| compound | space group | system | method | remark | result | experimental value |
|---|---|---|---|---|---|---|
| Ca2Ni4InSb3 | P-4m2 | neutral Ca vacancy, 30-atom cell, from the pure elements | DFT (PBEsol) | - | defect formation energy 3.28 eV | - |
| RhCu3 | I4/mmm | Li substituting for Cu (site 1 of 2), 1 in 24 | r2SCAN+rVV10 | - | density of states within about 0.4 eV of the Fermi level 0.780 states/eV per atom | - |
| (100) Pb3Sn2Se2Te3 surface | C2/m | 12.8 Å film | HSE06 hybrid DFT | - | electron affinity 3.87 eV | - |
| Ni2AgIn2 | P3m1 | - | r2SCAN meta-GGA | - | density of states within about 0.2 eV of the Fermi level 0.560 states/eV per atom | - |
| MgCdZnSe3 | P3m1 | Al substituting for Zn (site 2 of 2), 1 in 6 | HSE06 hybrid DFT | - | theoretical gap between filled and empty levels 0.000 eV | - |
| PbO | P6_3mc | - | rVV10 | - | theoretical smallest direct gap 1.822 eV | PbO (P4/nmm): smallest direct gap = 2.84 eV (300 K, optical absorption) |
| V8SO15 | Imm2 | - | DFT (PBEsol) | - | density of states within about 0.4 eV of the Fermi level 0.539 states/eV per atom; spin polarisation near the Fermi level 65.41 %; largest spin moment on one atom 0.930 μB | - |
| (11-20) ordered AlAs0.4Sb0.6 surface | R3m | 6.3 Å film | HSE06 hybrid DFT | - | surface energy 0.67 J/m2 | - |
| CsRbAg6Te4 | C2/m | - | HSE06 hybrid DFT | - | bulk modulus 9 GPa | - |
| Mg2NiCu3 | R-3m | neutral Mg vacancy, 24-atom cell, from the pure elements | rMS-RPBEl | doubtful: it includes the strain energy of another functional's geometry | defect formation energy 1.87 eV | - |
| InGa5Al2N8 | P3m1 | - | DD-r2SCANH | - | theoretical widest gap near the Fermi level 2.906 eV; theoretical gap between filled and empty levels 2.906 eV | - |
| teepleite (Na2H4BO4Cl) | - | - | SevenNet-l3i5 (machine-learned potential) | - | energy of formation -1.58 eV/atom | - |
| (100) Y2PdGe2 surface | P4/mbm | 6.8 Å film | HSE06 hybrid DFT | - | work function 3.47 eV | - |
| MgFe4Sn6 | I-42m | - | HISS | - | density of states within about 0.4 eV of the Fermi level 0.294 states/eV per atom; spin polarisation near the Fermi level 8.96 %; largest spin moment on one atom 2.816 μB | - |
| MgPd3In3 | R-3m | In-site Pb, 1 in 12 | r2SCAN+SOC | doubtful: it includes the strain energy of another functional's geometry | substitution energy 0.88 eV | - |
| (110) Sr2Ru3O8 surface | C2/m | 16.2 Å film | HISS | - | largest spin moment on one atom 1.444 μB | - |
| (010) MoNiB2 surface | P2_1/m | 9.1 Å film | DFT-LDA | doubtful: it includes the strain energy of another functional's geometry | surface energy 3.75 J/m2 | - |
| (110) ScAgZn2 surface | F-43m | 11.3 Å film | HSE03 | doubtful: it includes the strain energy of another functional's geometry | surface energy 1.16 J/m2 | - |
| Cu3Au-type Ni3In | - | In-site Sb, 1 in 8 | r2SCAN meta-GGA | doubtful | substitution energy -0.40 eV | - |
| (10-10) La3IrSn3Ge2 surface | P-62m | 13.2 Å film | DFT (PBEsol) | doubtful: the cells may differ in a second way, such as a distortion that only some of them made, so their differences needn't come from the stated change | density of states within about 0.2 eV of the Fermi level 0.505 states/eV per atom | - |
| ordered LaGa0.5Al3.5 | P-4m2 | - | SevenNet-l3i5 (machine-learned potential) | - | energy of formation -0.40 eV/atom | - |
| CaTi2O4 | Cmcm | Ti-site Re, 1 in 12 | rev-vdW-DF2 | doubtful: it includes the strain energy of another functional's geometry | substitution energy 5.33 eV | - |
| LaScAl4 | F-43m | Sc-site Zr, 1 in 4 | DFT (PBEsol) | - | density of states within about 0.4 eV of the Fermi level 0.594 states/eV per atom | - |
| RbYIn2Cl6 | R3 | - | r2SCAN meta-GGA | - | theoretical widest gap near the Fermi level 3.837 eV; theoretical gap between filled and empty levels 3.837 eV | - |